Simulation summary

ordered Rb₀.₅K₀.₅NO₃ (space group #160) | r2SCAN | formation energy -1.05 eV/atom
Cs₂Tl₄Se₃ (space group #12) | r2SCAN+rVV10 | formation energy -0.74 eV/atom
TiFeAs (space group #62), spin-unpolarized | r2SCAN+rVV10 | formation energy -0.60 eV/atom
NaRa2OsO6 (space group Fm-3m) | r2SCAN | formation energy -2.16 eV/atom
LiCu₂TaSe₄ (space group #28) | PBE | formation energy -0.63 eV/atom
LiSrVO4 (space group Pna21) | r2SCAN | formation energy -2.89 eV/atom
La₂BiH₃ (space group #140) | r2SCANh | formation energy -0.89 eV/atom
RbCuFeF6 (space group P1) | r2SCAN | formation energy -2.49 eV/atom
Mg₄Mo₃O₁₃ (space group #215) | PBE | formation energy -2.27 eV/atom
thallium(I) metaphosphate (space group #163) | r2SCAN+rVV10 | formation energy -1.81 eV/atom
TlCrCl3 (space group Pnma) | r2SCAN+U+rVV10 | formation energy -1.29 eV/atom
K₂MnP₂O₇ (space group #113) | r2SCAN+U | formation energy -2.52 eV/atom
Hf₃Ni₂ (space group #127) | r2SCAN | formation energy -0.35 eV/atom
BaTiO3 (space group C2) | r2SCAN | formation energy -3.38 eV/atom [experimental value: BaTiO3 (P4mm): formation enthalpy = -397.6 kcal/mol (298 K)]
CsMn₄AsSe₃ (space group #38) | r2SCAN | formation energy -0.94 eV/atom
nickel diantimonide (space group #140) | r2SCAN | formation energy 0.16 eV/atom [experimental value: NiSb2 (ε, Pnnm): formation enthalpy = -74.1 kJ/mol]
NaSnC₈ (space group #164) | r2SCAN+rVV10 | formation energy -0.01 eV/atom
willemite (zinc orthosilicate) | r2SCAN | formation energy -2.26 eV/atom [experimental value: formation enthalpy = -1636.7 kJ/mol (298 K)]
RbKPd (space group #62) | PBE | formation energy 0.08 eV/atom
Sr₂MnRu₃Ge₄ (space group #5) | PBE | formation energy -0.37 eV/atom
Cu2Sb-type dimanganese antimonide | PBE | formation energy 0.07 eV/atom [experimental value: formation enthalpy = -7.8 kcal/mol (298 K)]
Mn₄NBr₅ (space group #2) | r2SCAN+U+rVV10 | formation energy -0.96 eV/atom
SrZnSi (space group P63/mmc) | r2SCAN | formation energy -0.52 eV/atom
Sr2NiMoO6 (space group I4/m) | r2SCAN+U | formation energy -2.50 eV/atom [experimental value: formation enthalpy = -2.506 eV/atom (powder, 298.15 K, drop solution calorimetry)]
Ca₃EuO₄ (space group #221) | r2SCAN | formation energy -3.13 eV/atom
LiHoO₂ (space group #14) | HSE06 | formation energy -3.05 eV/atom
Li₂Ce₂Bi₃ (space group #166) | PBE | formation energy -0.67 eV/atom
CuPdF6 (space group P-1) | r2SCAN | formation energy -1.61 eV/atom
SrCrO₂ (space group #123) | r2SCAN+rVV10 | formation energy -2.58 eV/atom
KPt₆TlB₂ (space group #191) | r2SCAN | formation energy -0.32 eV/atom
Nb₂Se (space group #129) | vdW-DF-cx | formation energy -0.55 eV/atom
PrAlSi (space group I41md) | r2SCAN | formation energy -0.73 eV/atom